Calculated properties

Within r2SCAN meta-GGA, monoclinic LiCu2BP2O8(OH)2 (No. 15) (remark: without LO-TO splitting) is found to have a highest Γ-point phonon frequency of 3685 1/cm.
Within r2SCAN+rVV10, rhombohedral CdIn4As4S (No. 160) (remark: without LO-TO splitting) is found to have a highest Γ-point phonon frequency of 308 1/cm.
alpha-Mg2V2O7 was studied in r2SCAN meta-GGA (remark: without LO-TO splitting), where its highest Γ-point phonon frequency equals 999 1/cm.
hexagonal ScPtIn (No. 189) was studied in r2SCAN meta-GGA (remark: without LO-TO splitting), where its highest Γ-point phonon frequency equals 224 1/cm.
Within r2SCAN meta-GGA, AgScSnS3 (Cmcm) (remark: has imaginary modes; without LO-TO splitting) is found to have a highest Γ-point phonon frequency of 341 1/cm.
half-Heusler LiZnSb was studied in r2SCAN meta-GGA (remark: without LO-TO splitting), where its highest Γ-point phonon frequency equals 291 1/cm.
Within r2SCAN meta-GGA, orthorhombic KSrNb2O6F (No. 71) (remark: without LO-TO splitting) is found to have a highest Γ-point phonon frequency of 948 1/cm.
MnSnMoO6 (P42nm) was studied in r2SCAN+U (remark: has imaginary modes; without LO-TO splitting), where its highest Γ-point phonon frequency equals 800 1/cm.
Within r2SCAN+U, monoclinic BaMnFeF7 (No. 14) (remark: without LO-TO splitting) is found to have a highest Γ-point phonon frequency of 541 1/cm.
AgBi2SbO6 (R3) was studied in r2SCAN meta-GGA (remark: without LO-TO splitting), where its highest Γ-point phonon frequency equals 624 1/cm.
Li2HgBr4 (I-4) was studied in r2SCAN+rVV10 (remark: without LO-TO splitting), where its highest Γ-point phonon frequency equals 352 1/cm.
monoclinic TlSbO2 (No. 15) was studied in r2SCAN+rVV10 (remark: without LO-TO splitting), where its highest Γ-point phonon frequency equals 606 1/cm.
BaAl2Ge2O8 (C2/c) was studied in r2SCAN meta-GGA (remark: without LO-TO splitting), where its highest Γ-point phonon frequency equals 980 1/cm.
Within r2SCAN meta-GGA, orthorhombic KPd2F5 (No. 62) (remark: without LO-TO splitting) is found to have a highest Γ-point phonon frequency of 558 1/cm.
Within r2SCAN meta-GGA, triclinic SrBiO(AsO4) (No. 2) (remark: without LO-TO splitting) is found to have a highest Γ-point phonon frequency of 848 1/cm.
quadruple perovskite NaCu3Ru4O12 was studied in r2SCAN meta-GGA (remark: without LO-TO splitting), where its highest Γ-point phonon frequency equals 615 1/cm.
Tl2VBr2Cl4 (C2/m) was studied in r2SCAN+U+rVV10 (remark: without LO-TO splitting), where its highest Γ-point phonon frequency equals 339 1/cm.
Within r2SCAN+rVV10, BaB2S4 (R-3c) (remark: without LO-TO splitting) is found to have a highest Γ-point phonon frequency of 939 1/cm.
tetragonal Ag2AuAsS4 (No. 82) was studied in r2SCAN meta-GGA (remark: has imaginary modes; without LO-TO splitting), where its highest Γ-point phonon frequency equals 342 1/cm.
Ba2V2Te2O11 (P21/m) was studied in r2SCAN meta-GGA (remark: without LO-TO splitting), where its highest Γ-point phonon frequency equals 967 1/cm.
Within r2SCAN meta-GGA, orthorhombic Mg2(SeO3)F2 (No. 62) (remark: without LO-TO splitting) is found to have a highest Γ-point phonon frequency of 867 1/cm.
trigonal Ba2H2Se (No. 164) was studied in r2SCAN+rVV10 (remark: without LO-TO splitting), where its highest Γ-point phonon frequency equals 768 1/cm.
hexagonal W3MoSe4S4 (No. 187) was studied in r2SCAN+rVV10 (remark: without LO-TO splitting), where its highest Γ-point phonon frequency equals 429 1/cm.
scheelite-type BaMoO4 (No. 88) was studied in r2SCAN meta-GGA (remark: without LO-TO splitting), where its highest Γ-point phonon frequency equals 907 1/cm. In experiments on it, the highest zone-centre phonon is 892 cm⁻¹ (spontaneous Raman).